Crystal & Space group & Theory & Computed E_gap [eV] & observed \\
\hline
defect chalcopyrite mercury gallium selenide & I-4 & hybrid DFT (HSE06) & 1.90 & band gap 1.93 eV (a direct gap, at an unstated temperature) \\